DFT results

- C3Si3N8 [P-6]: PET-OMAD-S+D3(BJ) (machine-learned potential) volume 8.1 Å³/atom
- TiSiC2 [P3m1], +1.5% biaxial strain in the (0001) plane: PBE+D2 volume 11.8 Å³/atom
- Si-XII, +0.5% uniaxial strain along [0001]: Stillinger-Weber (force field) volume 18.0 Å³/atom; vs expt.: unstrained Si (Fd-3m): volume = 20.02 Å³/atom (298 K, diffraction)
- trigonal Te [P3121], at 1.5 GPa: PBE+D3(BJ) volume 30.5 Å³/atom; vs expt.: Te (P3121) at ambient pressure: volume = 34.00 Å³/atom (diffraction)
- TaCr5N6 [P-6m2], -1.5% biaxial strain in the (0001) plane: MACE-MPA-0 (machine-learned potential) volume 8.5 Å³/atom
- SnO2 [Fd-3m]: LDA volume 28.3 Å³/atom; vs expt.: SnO2 (P42/mnm): volume = 11.92 Å³/atom (diffraction)
- SrZnO2 [P3m1], at 0.5 GPa: rigid-ion Morse (force field) (remark: doubtful: it relaxed to a cell whose proportions differ from the given one's by over 8%) volume 16.5 Å³/atom; vs expt.: SrZnO2 (Pnma) at ambient pressure: volume = 13.90 Å³/atom (diffraction)
- LaGe2TaO6 [P4/mmm]: MACE-MPA-0 (machine-learned potential) volume 16.1 Å³/atom